DFT results

| Compound | Symmetry | Case | Theory | Calculated electronic band gap [eV] | measured |
|---|---|---|---|---|---|
| RuFeAl2(110) surface | Fm-3m, No. 225 | 8.3 Å thick | DFT-PBEsol | 0.00 | - |
| Mg2SeTe | I-42d, No. 122 | - | DFT-HSE06 | 3.22 | - |
| Pb4Sn4Se2Te3S3 | C2/m | - | DFT-PBEsol | 0.00 | - |
| ruthenium monoboride | - | (11-20) slab, about 7 Å thick, with cobalt in place of the outermost ruthenium | DFT-HSE06 | 0.00 | - |
| CaPtAl | P4/nmm | (100) surface, 10.5 Å film | DFT-HSE06 | 0.00 | - |
| hexalithium uranate(10-11) surface | R-3m, No. 166 | 10.3 Å thick | HSEsol | 4.15 | - |
| TiMoSi | P-62m | (10-10) surface, 17.8 Å film | HSE12s | 0.00 | - |
| AlBAs2 | R3m, No. 160 | - | optB88-vdW | 0.79 | - |
| MgNb2Ir2(100) surface | P4/mbm, No. 127 | 11.5 Å thick | HSEsol | 0.00 | - |
| SnV2S6 | C2/m, No. 12 | - | r2SCAN+D3(BJ) | 0.00 | - |
| LaYGa2 | P4/mmm | (110) surface, 5.1 Å film | optPBE-vdW | 0.00 | - |
| SrCa5S6 | C2/m | - | vdW-DF3-opt1 | 2.30 | - |
| Mg5SeS3Te | Cm, No. 8 | - | M06 | 3.49 | - |
| Zn2PAt(110) surface | I-42d, No. 122 | 8.5 Å thick | HSE12 | 3.09 | - |
| LiAlSi2O6(001) surface | C2/c, No. 15 | 7.4 Å thick | DFT-HSE06 | 4.84 | - |
| Fe3Co2(001) surface | I4/mmm, No. 139 | 7.0 Å thick | DFT (LDA) | 0.00 | - |
| LaCu2P2(100) surface | I4/mmm, No. 139 | 5.8 Å thick | DFT-HSE06 | 0.00 | - |
| Ba2Y2O5 | C2/m, No. 12 | - | DFT (LDA) | 2.82 | - |
| alpha-ZrNCl | Pmmn | sheet, 3 layers | r2SCAN+D3(BJ) | 2.24 | bulk ZrNCl (R-3m): band gap = 3.0 eV |
| Hf2Si | I4/mcm | - | DFT (LDA) | 0.00 | - |
| MgYAl(10-10) surface | P63/mmc, No. 194 | 17.4 Å thick | r2SCAN+SOC | 0.00 | - |
| Ta6W5Ru(001) surface | Immm, No. 71 | 20.3 Å thick | N12 | 0.00 | - |
| BiSb3S2Se2Te2 | Pm, No. 6 | - | r2SCAN+D3(BJ) | 0.29 | - |
| Pb2HgO2Cl2 | C2/m | - | MS1 | 2.67 | - |